Volume: theory against experiment

C3H5ClCu2N4S (C2/c)
- calculated, r2SCAN+rVV10: 11.85 Å³/atom
- lab: 12.43 Å³/atom (296 K, diffraction)

LaNi12B6 (Cmc21)
- calculated, DFT-r2SCAN: 10.16 Å³/atom
- calculated, DFT-PBEsol: 10.03 Å³/atom
- calculated, DFT-HSE06: 10.13 Å³/atom
- lab: 10.37 Å³/atom (diffraction)

C4H6AgN3 (Pna21)
- calculated, r2SCAN+rVV10: 9.46 Å³/atom
- lab: 9.96 Å³/atom (143 K, diffraction)

C6H13NO2 (P1)
- calculated, r2SCAN+rVV10: 7.62 Å³/atom
- lab: 8.20 Å³/atom (150 K, diffraction)
- lab: 7.99 Å³/atom (140 K, diffraction)